Calculated properties

| compound | space group | expt. | theory | remark | formation energy [eV atom⁻¹] |
|---|---|---|---|---|---|
| Zr2TiCu | P4/mmm | - | PBEsol | - | -0.1 |
| tetragonal CaMgZn2Al | I-4m2 | - | r2SCAN+D3(BJ) | doubtful: it includes the strain energy of another functional's geometry | -0.2 |
| tetragonal AgMnCdAlO4 | I-4 | - | mBEEF | - | -1.8 |
| InGa2AlSb4 | I-42m | - | PBEsol | - | -0.1 |
| orthorhombic Sc2ZrRu3Si3 | Amm2 | - | r²SCAN | - | -1.0 |
| tetragonal Ti4RhAu | P4/mmm | - | r2SCAN+SOC | - | -0.5 |
| rhombohedral KCoTe2 | R3m | - | LDA | doubtful: it includes the strain energy of another functional's geometry | -0.4 |
| orthorhombic HfVC | Fmmm | - | HSE06 | - | -0.1 |
| InAlPSb | P2221 | - | rev-vdW-DF2 | - | -0.2 |
| tetragonal YAg2 | I4/mmm | formation enthalpy -79.8 kJ/mol (high-temperature direct synthesis calorimetry) | HSE06 | - | -0.3 |
| orthorhombic Ta6Te3S | Amm2 | - | vdW-DF3-opt2 | - | -0.4 |
| tetragonal Zr4NiCu | I422 | - | PBEsol | - | -0.2 |
| trigonal CsGeTlCl6 | P312 | - | PBEsol+D3(BJ) | doubtful: it includes the strain energy of another functional's geometry | -1.2 |
| hexagonal NiCo2Sn2 | P-6m2 | - | r²SCAN | not the ground state | 0.0 |
| tetragonal Rh4Ga3Ge | P4/mmm | - | r²SCAN | - | -0.6 |
| orthorhombic Ta5Cu | Cmmm | - | rev-vdW-DF2 | - | 0.1 |
| cubic MgZrPdZn | F-43m | - | PBEsol | - | -0.5 |
| trigonal In2GaPSb2 | P3m1 | - | HSE06 | doubtful: it includes the strain energy of another functional's geometry | -0.2 |
| trigonal Co2Sn2Ge | P-3m1 | - | rMS-RPBEl | - | 0.0 |
| monoclinic CaIn4BiSb | Cm | - | BLYP | doubtful: it includes the strain energy of another functional's geometry | -0.1 |
| monoclinic Ca2Sn3O8 | C2/m | - | r²SCAN | - | -2.3 |
| CaMgPt2Al | I-4m2 | - | r²SCAN | - | -1.0 |
| tetragonal Cs4GaBr5 | I4 | - | PET-OMat-S (machine-learned potential) | - | -1.7 |
| orthorhombic Pb2AlNbO6 | Pmm2 | - | HSE06 | - | -2.2 |